First-principles data

- HfTiO4 (R-3m): GGA-PBEsol mass per unit volume 8.085 g cm⁻³, ⟨dNN⟩ 2.091 Å, unit cell dimension a 3.503 Å, lattice parameter c 16.83 Å, mean distance d_avg of the 8 nearest atoms from the Ti site 2.101 Å [experiment: HfTiO4 (Pbcn): density 7.21 g/cm³]
- L10 PtZn (P4/mmm), ε_biax = -2.4% in the (001) plane: GGA-PBEsol density of states N(E) averaged over approximately EF ± 0.2 eV 0.234 states/eV per atom, average vF 11.43 10⁵ m/s, average in-plane stress (σxx + σyy)/2 (tensile > 0) -5.455 GPa
- tetragonal GdCu9In2 (P4/mbm): PBE+U atomic volume 15.1 A^3/atom
- ScTaPd2Si2 (R3m): BLYP electron band mass 1.10 m₀
- cubic CuRuCoNi (F-43m): GGA-PBEsol net magnetization 0.92 μ_B/atom
- Ge3Si5 (Amm2): PBEsol0 calculated lowest direct bandgap 1.762 eV
- monoclinic Zn4SSeTe2 (P2/m): GGA-PBE mean distance d_avg of the 6 nearest atoms from the Zn site 2.761 Å
- tetragonal PZT 50/50 (Pb2ZrTiO6) (P4/mmm), initially P4/mmm: GGA-PBE calculated lowest direct bandgap 2.287 eV
- hexagonal tungsten(VI) oxide (P6/mmm): GGA-PBEsol K0 186 GPa [experiment: WO3 (P21/c): bulk modulus 27 GPa]
- rhombohedral MoSTe (R3m), at 2 gigapascals: HSE06@PBE calculated lowest direct bandgap 2.055 eV
- monoclinic AgAlSeTe (Cc), ε_biax = -3.6% in the (001) plane: GGA-PBE total energy per atom referenced to zero strain 11.85 meV/atom, average in-plane stress (σxx + σyy)/2 (tensile > 0) -1.911 GPa
- orthorhombic RbTiOSe (Pmm2): MACE-MPA-0 (machine-learned potential) (remark: without LO-TO splitting) highest optical phonon frequency at Γ 356 1/cm
- rhombohedral sodium tetrachloroindate (NaInCl4) (R-3m): GGA-PBEsol minimum optical phonon frequency ω_min at the Γ point (imaginary modes negative) -75.06 1/cm
- monoclinic Pb3Se2Te (C2/m), ordered, space group C2/m: GGA-PBE atomic volume 31.6 A^3/atom
- monoclinic Ga2NP (Cm): GGA-PBEsol smallest first-neighbour distance of phosphorus 2.249 Å, distance from P to its farthest first-shell neighbor 2.352 Å
- 2H-silicon carbide, wurtzite input cell: DFT-LDA (remark: doubtful: it includes the strain energy of another functional's geometry) relative energy E_rel vs. the P63mc (form 1) polymorph 3.07 meV/atom
- monoclinic ordered Mg0.25Zn0.75S (Pm): HSE06@PBE calculated lowest direct bandgap 3.590 eV [experiment: Mg0.25Zn0.75S (alloy, P63mc): band gap 3.95 eV (film, 300 K, optical transmission)]
- orthorhombic TaNb2P3 (Cmmm): GGA-PBEsol ΔEf -0.65 eV per atom
- hexagonal Ag3Cu3Sn2 (P-6m2), uniaxial ε_[1-100] = +2.4%, ε⊥ = 0: r²SCAN density of states N(E) averaged over approximately EF ± 0.2 eV 0.257 states/eV per atom, total energy per atom referenced to zero strain 3.655 meV/atom, tension-positive uniaxial stress 2.892 GPa
- trigonal In5YN6 (P31m): GFN1-xTB (tight binding) minimum optical phonon frequency ω_min at the Γ point (imaginary modes negative) 65.68 1/cm
- tetragonal ScAg2 (I4/mmm): GGA-PBE mass per unit volume 7.589 g cm⁻³, ⟨dNN⟩ 2.929 Å, unit cell dimension a 3.567 Å, lattice parameter c 8.966 Å, mean distance d_avg of the 10 nearest atoms from the Ag site 2.944 Å [experiment: a = 3.519, c = 8.992 Å (MoSi2 type)]
- orthorhombic ordered Si0.5Ge0.5 (Pmma): GGA-PBE (remark: without LO-TO splitting) highest optical phonon frequency at Γ 467 1/cm [experiment: Si0.5Ge0.5 (diamond-type random alloy, Fd-3m): highest zone-centre phonon 490 cm⁻¹ (film, 300 K, Raman scattering)]
- Li2Fe2CS (P4mm): MACE-MPA-0 (machine-learned potential) ΔEf -0.33 eV per atom
- orthorhombic Hf2ZrNbO8 (Amm2), uniaxially strained by -0.75% along [100]: GGA-PBEsol calculated band gap 0.00 eV